Calculated properties

Ta2NbBiO10 in Amm2
functional: r2SCAN+D3(BJ)
mean electron mass: 1.15 m_e

ordered Sn0.25Si0.25Ge0.5 in P3m1
functional: LDA+SOC
calculated band gap: 0.0 eV

CdZn4S5 in R3m, +1.5% uniaxial strain along [0001]
functional: Stillinger-Weber (force field)
energy relative to the unstrained cell: 1.170 meV/atom
uniaxial stress, positive in tension: 1.171 GPa

NbTaCN in Pm, +1.5% uniaxial strain along [100]
functional: DFT-PBEsol
volume: 13 Å³/atom

Ti3CN2 in Immm
functional: WC
remark: doubtful: it includes the strain energy of another functional's geometry
energy of formation: -1.6 eV/atom

beta-lithium phosphate, +2.4% uniaxial strain along [001]
functional: DFT-PBEsol
hole mass (harmonic mean over directions): 3.398 m_e

SnCu2Au in F-43m
functional: DFT-PBE
density of states within about 0.2 eV of the Fermi level: 0.251 states/eV per atom
mean Fermi velocity: 10.18 10⁵ m/s

BiCuPdAg in P3m1
functional: RPBE
remark: doubtful: it includes the strain energy of another functional's geometry
energy of formation: 0.2 eV/atom

Cu5W in P6322, at 9 GPa
functional: DFT-PBE
volume: 12 Å³/atom

Hg3S2Se in C2
functional: PBE+D4
calculated band gap: 0.9 eV

Ni2PtZrSi4 in Pm
functional: DFT-PBEsol
volume: 14 Å³/atom

pyrochlore Zr2Lu2O7 in Fd-3m
functional: DFT-PBEsol
static permittivity: 69

NbV4Si3 in I4/mcm, +1.2% biaxial strain in the (001) plane
functional: DFT-r2SCAN
strain normal to the (001) plane: -0.737 %

ScInN2 in R-3m
functional: optB88-vdW
volume: 12 Å³/atom

CdHg2Te3 in P3m1
functional: MACE-MPA-0+D3(BJ) (machine-learned potential)
volume: 35 Å³/atom

CdZnO2 in P4/mmm
functional: DFT (LDA)
density of states within about 0.2 eV of the Fermi level: 0.080 states/eV per atom

Sc2YAlO6 in Cm
functional: DFT-PBE
remark: doubtful: it includes the strain energy of another functional's geometry
energy of formation: -3.3 eV/atom

ordered InTe0.5Se0.25S0.25 in P3m1, -1.5% biaxial strain in the (0001) plane
functional: PBE0
calculated smallest direct gap: 1.589 eV

TiVMn2B2 in Fmm2
functional: DFT-r2SCAN
density of states within about 0.2 eV of the Fermi level: 0.607 states/eV per atom
spin polarisation near the Fermi level: 0.19 %
largest spin moment on one atom: 1.927 μB

ordered In0.5Al1.5O3 in Pm
functional: DFT-PBE
mean distance from the In site to its 5 nearest neighbours: 2.098 Å

CoPtNi3Al3 in Pm, +4.5% shear strain between [001] and [010]
functional: DFT-PBEsol
density of states within about 0.2 eV of the Fermi level: 0.583 states/eV per atom
energy relative to the unstrained cell: 7.533 meV/atom
shear stress: 4.492 GPa

TaN in P-62m, -0.75% biaxial strain in the (10-10) plane
functional: r2SCAN+rVV10
density of states within about 0.2 eV of the Fermi level: 0.084 states/eV per atom

Al4YBN6 in P3m1, at 12 GPa
functional: DFT-PBE
hole mass (harmonic mean over directions): 1.019 m_e

ordered K0.8Li0.2F in R-3m
functional: WC
volume: 17 Å³/atom

Mg4GeSnO8 in P3m1
functional: SevenNet-0 (machine-learned potential)
shear modulus (Hill average): 35.97 GPa
Young's modulus (Hill average): 96.36 GPa
elastic constant C11: 135.0 GPa
elastic constant C12: 74.65 GPa
elastic constant C13: 56.63 GPa
elastic constant C33: 287.3 GPa

Co2Mo in Fd-3m
functional: DFT-PBEsol
net moment: 0.4 μB/atom

zincblende Sn0.5Si0.5
functional: DFT-PBEsol
volume: 27 Å³/atom

SnZrSi2O8 in Pm
functional: rigid-ion Morse (force field)
volume: 17 Å³/atom

AgAu2Sn in Pmm2, +2.4% uniaxial strain along [010]
functional: DFT (LDA)
volume: 18 Å³/atom

PbZrO2Se in P4/mmm, at 2.5 GPa
functional: PET-OMat-S (machine-learned potential)
remark: without LO-TO splitting
top optical phonon: 405 cm-1

Ga2S3 in R-3c
functional: DFT-PBEsol
remark: without LO-TO splitting
top optical phonon: 371 cm-1
experiment: Ga2S3 (Cc): highest zone-centre phonon = 411 cm⁻¹ (powder, infrared spectroscopy)

ordered Mg0.5Cd0.5HfO3 in R3
functional: DFT-PBEsol
mean electron mass: 0.43 m_e